Computed values

PBEsol predicts that monoclinic Ge2SnTe2S2 in #8 has a density of states within about 0.4 eV of the Fermi energy of 0.366 states/eV per atom, a shear modulus (VRH average) of 15.13 GPa, a modulus of elasticity (Hill average) of 40.43 GPa, a maximum phonon frequency at Γ (simulation cell) of 254.9 1/cm, a formation energy referenced to the C2/m phases of Ge2SnTe4 and Ge2SnS4 of 21.07 meV per atom and a ν_VRH of 0.336.

MACE-MPA-0 (machine-learned potential) predicts that orthorhombic HfSi3CGe3 in #25 (remark: without LO-TO splitting) has a maximum zone-center phonon frequency (no LO-TO splitting) of 575 1/cm.

HSE06 predicts that trigonal BaMgAu2V2O8 in #147 (remark: without LO-TO splitting) has a maximum zone-center phonon frequency (no LO-TO splitting) of 922 1/cm.

r²SCAN gives monoclinic Sn2Bi2Te5 in #8 a mean atomic volume of 35.5 Å3/atom.

PBEsol+DMFT gives Ni2GaGe in P63/mmc a largest paramagnetic-state d-shell local moment at long times of 0.033 μB, a maximum equal-time d-shell moment of 0.967 μB and a quasiparticle mass enhancement 1/Z of 1.194.

PBE0 gives monoclinic ZrO2 in P21/c a calculated minimum vertical band gap of 6.024 eV. In experiments on it, the smallest direct gap is 5.3 eV (monoclinic, electron energy loss spectroscopy).

rVV10 predicts that chalcopyrite CuAlTe2 (P = 1.5 GPa) has a mean atomic volume of 27.9 Å3/atom.

r²SCAN+D3(BJ) predicts that trigonal VReS3Te in #156 has a density ρ of 6.972 g/cm3, an average distance from each atom to its closest neighbor of 2.418 angstrom, a unit cell dimension a of 3.212 angstrom, a c-axis length of 12.29 angstrom and an average V-site bond length (6 nearest neighbors) of 2.350 angstrom.

r²SCAN+D3(BJ)-ATM predicts that orthorhombic MgLaNO in #26 has an effective mass of electrons of 0.38 mₑ.

PET-OMAD-S (machine-learned potential) gives SrCaAuP in F-43m a formation energy of -0.90 eV atom⁻¹.

r²SCAN+D3(BJ) predicts that rhombohedral GdFClI in #160 has a formation energy of -2.99 eV atom⁻¹.

r²SCAN predicts that Sr4Ti3O10 in I4/mmm (+1% biaxial strain in the (001) plane) has an energy difference ΔE with respect to the unstrained lattice of 2.536 meV per atom and an average in-plane stress (σxx + σyy)/2 (tensile > 0) of 3.152 GPa.

HSE03 predicts that orthorhombic CaAuC2 in #38 has a density of states within about 0.2 eV of the Fermi energy of 0.204 states/eV per atom and a mean Fermi speed of 5.976 10⁵ m/s.

GFN1-xTB (tight binding) predicts that monoclinic Al4GaNPAs3 in #8 has a mean atomic volume of 19.6 Å3/atom.

rVV10 gives trigonal Ge2As2Te5 in #164 (uniaxially strained by -1.5% along [11-20]) an energy difference ΔE with respect to the unstrained lattice of 1.373 meV per atom and a longitudinal stress in uniaxial tension (+) or compression (−) of -1.014 GPa.

LC-ωPBE gives rhombohedral ordered Cd0.75Hg0.25S0.75Te0.25 in #160 a mean atomic volume of 26.6 Å3/atom.